crystal	space group	system	theory	calculated band gap [eV]	experiment
AlCu₂GaO₄	No. 13	2 + 2 superlattice	M11	9.48	CuAl0.5Ga0.5O2 (alloy, R-3m): band gap = 2.84 eV (optical absorption)